Calculated properties

GGA-PBEsol gives a (110)-oriented YHfIr2 surface in P4/mmm, no. 123 (film thickness 6.8 Å) a surface energy γ of 1.72 J/m².

HSE predicts that Co2Pt2Ni3 in C2/m, no. 12 (remark: doubtful: it includes the strain energy of another functional's geometry) has a formation energy of -0.25 eV/atom.

r²SCAN gives a (110)-oriented Au7Ag2In2 surface in C2/m, no. 12 (film thickness 12.4 Å) (remark: doubtful: the cells may differ in a second way, such as a distortion that only some of them made, so their differences needn't come from the stated change) a density of states within about 0.2 eV of the Fermi energy of 0.361 states/eV per atom.

GGA-PBEsol predicts that Au2CuSn4 in C2/m, no. 12 has a density of states within about 0.4 eV of the Fermi energy of 0.382 states/eV per atom.

GGA-PBEsol gives Pt3Pd2Ga in C2/m a theoretical bandgap of 0.00 eV.

optPBE-vdW gives a (110)-oriented Y4AlSe2 surface in Cmcm, no. 63 (film thickness 7.6 Å) (remark: doubtful: it includes the strain energy of another functional's geometry) a surface energy γ of 1.10 J/m².

HSEsol gives BaCu2Te2 in Pnma a theoretical bandgap of 1.34 eV.

LDA gives a neutral Cl vacancy (site 1 of 3) in MoOCl3 in C2 (30-atom cell, from the pure elements) (remark: doubtful: it includes the strain energy of another functional's geometry) an E_f of 3.16 eV.

GGA-PBEsol predicts that RhIn3 in Pnma, no. 62 has a formation energy of -0.30 eV/atom.

r²SCAN gives a neutral Zr interstitial in Zr2Pt3PdSi4 in P-4m2 (40-atom cell, from the pure elements) an E_f of 4.30 eV.

HISS predicts that a Na atom occupying a Zr lattice site in monoclinic zirconium oxide (1 out of 8) (remark: doubtful) has a theoretical largest eigenvalue gap in the neighborhood of the Fermi level of 3.240 eV. In the lab, undoped ZrO2 (P21/c) shows a band gap of 5.5 eV.

r²SCAN+SOC predicts that a (001)-oriented Hf5C4N surface in I4/m, no. 87 (film thickness 4.6 Å) has a theoretical bandgap of 0.00 eV.

GGA-PBEsol gives a (100)-oriented ZrPS surface in P4/nmm, no. 129 (film thickness 5.3 Å) a density of states within about 0.2 eV of the Fermi energy of 0.335 states/eV per atom.

GGA-PBEsol predicts that AgInBi in Immm, no. 71 has a mean atomic volume of 24.2 Å³ per atom.

rVV10 gives a neutral F interstitial defect in W3SnS7Se in P3m1, no. 156 (periodic cell with 36 atoms) a density of states within about 0.4 eV of the Fermi energy of 0.148 states/eV per atom.

GGA-PBEsol gives UAsS in P4/nmm, no. 129 a density of states within about 0.2 eV of the Fermi energy of 1.641 states/eV per atom, a spin polarisation of the electronic states near the Fermi level of 78.24 % and a largest local magnetic moment (spin contribution) of 1.855 μ_B. Experimentally, UAsS (P4/nmm) has an ordered moment of 1.14 μB (for U, neutron diffraction).

HSE gives a Sn atom occupying a Ge lattice site in TaGe in P2_13, no. 198 (1 out of 16) a substitution energy of 1.01 eV.

r²SCAN gives a neutral P vacancy (next to 3 Al and 1 In) in In2AlPAs2 in P3m1, no. 156 (relative to the pure elements, supercell of 48 atoms) an E_f of 3.48 eV.

r²SCAN gives Zn substituting for Rh in RhPd2Cu5 in Fmmm (1 in 4) a density of states within about 0.4 eV of the Fermi energy of 0.643 states/eV per atom.

r²SCAN-L gives Nb5SiAs2 in I4/mcm, no. 140 (remark: doubtful: it includes the strain energy of another functional's geometry) a formation energy of -0.60 eV/atom.

r²SCAN predicts that a Pb atom occupying a Sn lattice site in Y4SnBi2 in I-42d, no. 122 (1 out of 4) has a density of states within about 0.4 eV of the Fermi energy of 0.867 states/eV per atom.

GGA-PBEsol predicts that the (001) surface of MgIn8 in I4/mmm (7.3 Å film) (remark: doubtful) has a density of states within about 0.2 eV of the Fermi energy of 0.184 states/eV per atom.

r²SCAN+D3(BJ)-ATM predicts that neutral interstitial O in sodium trithiophosphate in Cmc2_1, no. 36 (relative to the pure elements, supercell of 32 atoms) (remark: doubtful: it includes the strain energy of another functional's geometry) has an E_f of -1.03 eV.

r²SCAN-L predicts that Al3BN2P2 in P3m1, no. 156 has a density of states within about 0.4 eV of the Fermi energy of 0.041 states/eV per atom.